GaAl in R-3m, Hg(Ga) defect, substituted fraction x = 1/25 by DFT-LDA (remark: doubtful: it includes the strain energy of another functional's geometry) → energy of substitution 0.15 eV
BiTaN2S in P-6m2, Pb(Bi) defect, substituted fraction x = 1/6 by r2SCAN meta-GGA → energy of substitution -0.05 eV
corundum-type indium oxide in R-3c, neutral V(O) defect, 40-atom host supercell, O-rich regime by DFT (PBEsol) → formation enthalpy 3.72 eV
GaAlAs2 in Pmn2_1, Zn(Ga) defect, substituted fraction x = 1/8 by AM05 (remark: doubtful: it includes the strain energy of another functional's geometry) → energy of substitution 1.07 eV
La4N2S3 in Pnnm by PET-OMat-S (machine-learned potential) → average volume per atom 24.0 Å³ per atom
NaCuMoN2 in P-4m2 by DFT (PBE) → a-axis lattice constant 3.610 angstrom, c-axis lattice parameter 5.664 angstrom, crystallographic density Dx 4.735 g/cm³, avg. NN distance rNN 2.162 angstrom, average distance from Na to its 6 nearest neighbors 2.666 angstrom
Zn2PI in P3m1 by PET-OMat-S (machine-learned potential) → lowest q = 0 optical phonon frequency ν_opt (minus sign if imaginary) 46.96 cm-1
TiCu2, (001)-cut slab, roughly 9 angstroms thick, using the ordered phase's crystallographic axes, outermost copper atoms replaced by ruthenium by DFT (PBEsol) → avg. NN distance rNN 2.487 angstrom, z_max − z_min of the atomic positions 7.046 angstrom, nearest-neighbour distance from a substitution site to the rest of the slab 2.424 angstrom
ZrMoN2 in P-6m2 by MACE-MPA-0 (machine-learned potential) (remark: doubtful: it relaxed to a cell whose proportions differ from the given one's by over 8%) → lowest q = 0 optical phonon frequency ν_opt (minus sign if imaginary) -87.74 cm-1
TiSiGe in F222, (110)-oriented surface, film thickness 8.5 Å by vdW-DF-cx → density of electronic states g(E) within roughly 0.2 eV on either side of the Fermi level 0.566 states/eV per atom
TiTa in Cmmm, (010)-oriented surface, film thickness 9.2 Å by DFT (PBEsol) → avg. NN distance rNN 2.701 angstrom, slab thickness d between the centres of the outermost atoms 6.740 angstrom, shortest interatomic distance 2.699 angstrom
TiBr3 in P-1, sheet, 1 layer by DFT-LDA → magnetic moment 0.25 μ_B/atom
Fe5Ni2 in C2/m by EAM (force field) → shear modulus (VRH average) 39.44 GPa, Young's modulus E in the Hill approximation 107.8 GPa, Poisson's ratio (Hill) 0.366, aggregate compressional wave velocity VP 4.773 km/s, shear sound speed (polycrystalline) 2.195 km/s, Debye temperature from elastic constants 326.3 K
B2 nickel monoaluminide, neutral V(Al) defect, 32-atom host supercell, Ni-rich regime by DFT (PBEsol) → formation enthalpy 1.42 eV
β-NaFeO2-type magnesium silicon nitride, (100)-oriented surface, film thickness 13.3 Å by LAK (remark: doubtful: it includes the strain energy of another functional's geometry) → E_surf 2.03 J/m2
Ti6Ni16Ge7 in Fm-3m, neutral Ni interstitial, 29-atom cell by DFT (PBE) → density of electronic states g(E) within roughly 0.4 eV on either side of the Fermi level 0.677 states/eV per atom
InGaAl3As5 in R3m, Zn(In) defect, substituted fraction x = 1/4 by DFT (PBE) → energy of substitution 0.14 eV
α-molybdenum disilicide in I4/mmm, Ta(Mo) defect, 20% Ta-doped by DFT (PBE) → density of electronic states g(E) within roughly 0.4 eV on either side of the Fermi level 0.231 states/eV per atom
Bi4O4Cl3Br in Amm2, neutral V(Bi) defect (site 2 of 3), supercell size: 24 atoms, reference: pure elements by DFT-LDA (remark: doubtful: it includes the strain energy of another functional's geometry) → formation enthalpy 8.09 eV
InGaAlP3 in P3m1 by PET-OMAD-S+D3(BJ) (machine-learned potential) (remark: without LO-TO splitting) → ω_max(Γ) 443 cm-1
β-Si3N4 in P63/m, (0001) surface, 7.3 Å film by HSEsol → ionization potential 6.66 eV
L10 iron palladium, (110)-oriented surface, film thickness 5.7 Å by BLYP (remark: doubtful: it includes the strain energy of another functional's geometry) → E_surf 1.33 J/m2
In7Bi in P-6m2, neutral V(In) defect (site 3 of 3), 24-atom host supercell, In-rich regime by PBE+D3(BJ) (remark: doubtful: it includes the strain energy of another functional's geometry) → formation enthalpy 0.58 eV
w-aluminum nitride, (10-10)-oriented surface, film thickness 8.1 Å by PET-OMAD-S (machine-learned potential) → E_surf 2.23 J/m2
FeB-type YNi in Pnma, (001) surface, 8.2 Å film by DFT (PBE) → E_surf 1.29 J/m2
Ti in P6/mmm by DFT (PBE) → average volume per atom 17.1 Å³ per atom; vs lab value: Ti (P63/mmc): volume 17.66 Å³/atom (diffraction)
MgZnSiO4 in Imma by PBE+D3 → harmonic mean of the directional hole effective masses 1.140 m0
CaCd2P2 in P-3m1, (11-20) surface, 8.6 Å film by PBE0@PBE → conduction band minimum below the vacuum level 3.04 eV
C54 TiSi2 in Fddd, (001) surface, 8.6 Å film by WC (remark: doubtful: it includes the strain energy of another functional's geometry) → E_surf 2.12 J/m2
Al5As2Sb3 in I-4m2, (100)-oriented surface, film thickness 8.5 Å by HSE06 hybrid DFT → calculated band gap Eg 1.35 eV
Be24HfMn in C2/m, Ga(Be) defect (site 5 of 10), substituted fraction x = 1/24 by MACE-MPA-0 (machine-learned potential) → energy of substitution 0.72 eV
TiSi3O8 in Immm, F(O) defect (site 2 of 3), substituted fraction x = 1/24 by SevenNet-0 (machine-learned potential) → energy of substitution 0.01 eV